With DFT (PBEsol), we obtain for Pb4S2SeTe in Cmmm (-2% uniaxial strain along [010]) a lattice constant a of 8.635 Å, a lattice constant b of 11.96 Å, a lattice constant c of 4.320 Å, a density of 8.181 g/cm³, a mean distance to the nearest neighbour of 2.975 Å and a shortest distance from Se to its first shell of neighbours of 2.926 Å.
Calculations on Ga2NP in P3m1 with DFT (PBEsol) yield a lattice constant a of 3.513 Å, a lattice constant c of 17.35 Å, a density of 4.956 g/cm³ and a mean distance to the nearest neighbour of 2.087 Å.
Calculations on AlB$_5$N$_4$P$_2$ in Cm, #8 (pressurized to 4 GPa) with rev-vdW-DF2 yield a lattice constant a of 14.49 Å, a lattice constant b of 2.794 Å, a lattice constant c of 8.612 Å, a density of 2.465 g/cm³, a mean distance to the nearest neighbour of 1.567 Å and a shortest distance from P to its first shell of neighbours of 1.763 Å.
With PBE+U, we obtain for KNa3Mn4F12 in Pm a lattice constant a of 5.720 Å, a lattice constant b of 8.235 Å, a lattice constant c of 5.879 Å and a β of the conventional cell of 90.30 °.
With DFT (r2SCAN), we obtain for SnGe in Imm2, #44 (uniaxial strain ∥ [010]: +2%) a lattice constant a of 4.317 Å, a lattice constant b of 4.421 Å, a lattice constant c of 18.32 Å, a density of 5.452 g/cm³, a mean distance to the nearest neighbour of 2.624 Å and a shortest distance from Ge to its first shell of neighbours of 2.547 Å.
Calculations on spinel zinc gallate with DFT (PBEsol) yield a lattice constant a of 8.346 Å, a density of 6.143 g/cm³, a mean distance to the nearest neighbour of 1.978 Å, a shortest distance from O to its first shell of neighbours of 1.970 Å and a longest distance from O to its first shell of neighbours of 1.997 Å. When ZnGa2O4 (Fd-3m) is measured, a = 8.37 Å (spinel) and the density is 6.17 g/cm³ (spinel, single crystal).
With DFT (PBE), we obtain for TaVO$_5$ in Pmn2$_1$, #31 (biaxial ε$_∥$ = -1.5%, (100) plane) a lattice constant a of 3.800 Å, a lattice constant b of 3.921 Å, a lattice constant c of 12.29 Å, a density of 5.655 g/cm³, a mean distance to the nearest neighbour of 1.791 Å and a shortest distance from Ta to its first shell of neighbours of 1.842 Å.
Calculations on RuCo3Si8 in R-3m (+2.4% biaxial strain in the (0001) plane) with DFT (r2SCAN) yield a lattice constant a of 3.845 Å, a lattice constant c of 37.60 Å, a density of 5.199 g/cm³, a mean distance to the nearest neighbour of 2.299 Å, a shortest distance from Co to its first shell of neighbours of 2.243 Å and a longest distance from Co to its first shell of neighbours of 2.345 Å.
Calculations on Mg$_6$O$_4$SeS in P$\bar{3}$m1, #164 with DFT (PBEsol) yield a lattice constant a of 3.242 Å, a lattice constant c of 16.20 Å, a density of 3.612 g/cm³ and a mean distance to the nearest neighbour of 2.259 Å.
Calculations on CoZr$_2$O$_5$ in Cmcm, #63 with PBE+U yield a lattice constant a of 4.002 Å, a lattice constant b of 10.43 Å and a lattice constant c of 10.59 Å.
With DFT (LDA), we obtain for Mn$_4$Ni$_3$Pd in Im$\bar{3}$m, #229 (biaxial ε$_∥$ = +3%, (111) plane) a lattice constant a of 5.807 Å, a density of 8.528 g/cm³, a mean distance to the nearest neighbour of 2.442 Å, a shortest distance from Ni to its first shell of neighbours of 2.442 Å, a longest distance from Ni to its first shell of neighbours of 2.539 Å and a strain normal to the (111) plane of -1.341 %.
With DFT (PBE), we obtain for In2S3 in R-3c a lattice constant a of 6.652 Å, a lattice constant c of 17.85 Å, a density of 4.745 g/cm³ and a mean distance to the nearest neighbour of 2.588 Å. As measured, it has a = 6.561, c = 17.57 Å (diffraction). As measured, In2S3 (β, I41/amd) has a density of 4.613 g/cm³ (single crystal).
Calculations on Mn3Ni3AsP2 in P-6 with DFT (PBE) (remark: not the ground state) yield a lattice constant a of 5.958 Å, a lattice constant c of 3.491 Å, a density of 7.392 g/cm³ and a mean distance to the nearest neighbour of 2.295 Å.
With DFT (PBEsol), we obtain for copper diselenide in Pnnm, #58 (biaxial ε$_∥$ = -1.6%, (001) plane) a lattice constant a of 4.895 Å, a lattice constant b of 6.014 Å, a lattice constant c of 3.795 Å, a density of 6.585 g/cm³, a mean distance to the nearest neighbour of 2.398 Å and a shortest distance from Se to its first shell of neighbours of 2.356 Å. In experiments on CuSe2 (Pnnm), a = 5.103, b = 6.292, c = 3.812 Å (diffraction, on the paper's own axes).
Calculations on tetragonal zirconia with DFT (PBE) yield a lattice constant a of 3.621 Å, a lattice constant c of 5.283 Å, a density of 5.908 g/cm³, a mean distance to the nearest neighbour of 2.077 Å, a shortest distance from O to its first shell of neighbours of 2.077 Å and a longest distance from O to its first shell of neighbours of 2.077 Å. As measured, ZrO2 (P42/nmc) has a = 5.11 Å (tetragonal, face-centred fluorite-type cell) and a density of 6.1 g/cm³ (tetragonal, high-temperature form).
With DFT (PBEsol), we obtain for HfZr in P$\bar{6}$m2, #187 (biaxial ε$_∥$ = -3%, (0001) plane) a lattice constant a of 3.074 Å, a lattice constant c of 5.193 Å, a density of 10.54 g/cm³, a mean distance to the nearest neighbour of 3.074 Å, a shortest distance from Zr to its first shell of neighbours of 3.074 Å and a longest distance from Zr to its first shell of neighbours of 3.145 Å.